Co₂PdS₄ (space group Imma) by PBEsol -> computed energy gap 0.00 eV
PdSi₆ (space group Cm) by r2SCAN -> computed energy gap 0.00 eV
Mg5Be7As8 (space group P21/m) by HSE06 -> computed energy gap 1.17 eV
hexagonal Al₄C₄Si by r2SCAN -> computed energy gap 0.57 eV [experiment: band gap = 2.4 eV (hexagonal, single crystal, UV-Vis-NIR transmittance)]
KTcPO5 (space group C2) by HSE06 -> computed energy gap 2.73 eV
BaOTi (space group P2) by r2SCAN -> computed energy gap 0.00 eV
Fr2SrCdAt6 (space group P21/c) by HSE06 -> computed energy gap 2.44 eV
CuN₃Si₂ (space group Cmc2₁) by HSE06 -> computed energy gap 3.46 eV
TiGeMoO6 (space group Pc) by r²SCAN+U -> computed energy gap 1.29 eV
In₂MoRuSe₆ (space group P1̄), no spin by r²SCAN+rVV10 -> computed energy gap 0.00 eV
Bi₄NiScZn₃ (space group P6₃/mmc) by r²SCAN+rVV10 -> computed energy gap 0.00 eV
Pd₃S₆Sc₂ (space group P6₃/mmc) by HSE06 -> computed energy gap 1.51 eV